We ran LDA on CaMg2Sb2 (space group P-3m1) (+1.5% biaxial strain in the (0001) plane) and found that its atomic volume is 28 Å3/atom. As measured, unstrained CaMg2Sb2 (P-3m1) has a volume of 28.51 Å³/atom (diffraction).
When GaAlInAs3 (space group Cm) is calculated with PBE, the atomic volume is 26 Å3/atom.
We ran MACE-MPA-0 (machine-learned potential) on Ti3Sr2BaO9 (space group P-3m1) (under biaxial strain of +2% in the (0001) plane) and found that its atomic volume is 13 Å3/atom.
We ran RPBE on SnGe3 (space group P-3m1) (-0.8% biaxial strain in the (0001) plane) and found that its atomic volume is 27 Å3/atom.
When Sn4Ni3 (space group C2/m) is calculated with PBEsol, the atomic volume is 17 Å3/atom. Experimentally, it has a volume of 17.86 Å³/atom (diffraction).
We ran PET-OMAD-S (machine-learned potential) on Y3Si6N11 (space group P4bm) (under an applied pressure of 1.5 GPa) and found that its atomic volume is 12 Å3/atom.
When V3MoO8 (space group C2/m) (under biaxial strain of +1.5% in the (001) plane) is calculated with r2SCAN, the atomic volume is 10 Å3/atom.
We ran SevenNet-l3i5 (machine-learned potential) on thiospinel Co2CuS4 (under an applied pressure of 1.5 GPa) and found that its atomic volume is 15 Å3/atom. Experiment gives Co2CuS4 (Fd-3m) at ambient pressure a volume of 15.14 Å³/atom (diffraction).
When NbCuO3 (space group R-3c) is calculated with PBE, the atomic volume is 11 Å3/atom. Experimentally, NbCuO3 (C2/m) has a volume of 13.54 Å³/atom (diffraction).
When GaCuS2 (space group R-3m) is calculated with LDA, the atomic volume is 15 Å3/atom. In the lab, GaCuS2 (I-42d) shows a volume of 18.72 Å³/atom (diffraction).
We ran PBE on RuNbO4 (space group Cmmm) and found that its atomic volume is 11 Å3/atom.
When GeSi3 (space group Pmn21) (under biaxial strain of -1.5% in the (001) plane) is calculated with PBEsol, the atomic volume is 20 Å3/atom.